Computed values

1. Sc2PdCu in P4/mmm, No. 123: MACE-MPA-0 (machine-learned potential) volume 18 Å³/atom
2. Mg2Cd2Zn2Te5Se in Pm: r2SCAN volume 31 Å³/atom
3. Mg7ZnGe4 in P-43m, No. 215: HSE06 volume 21 Å³/atom
4. Mg2YSi2 in P4/mmm, No. 123: WC volume 20 Å³/atom
5. FeSbAs in Pmn2_1, No. 31: PBEsol volume 17 Å³/atom
6. GaMoO4F in P4/nmm, No. 129, under 8 GPa: r2SCAN volume 12 Å³/atom
7. rock-salt GaN in Fm-3m: PBEsol volume 9 Å³/atom [expt.: GaN (P63mc): volume 11.52 Å³/atom (diffraction)]
8. Pt5Au4 in I4/mmm, No. 139: PBEsol volume 16 Å³/atom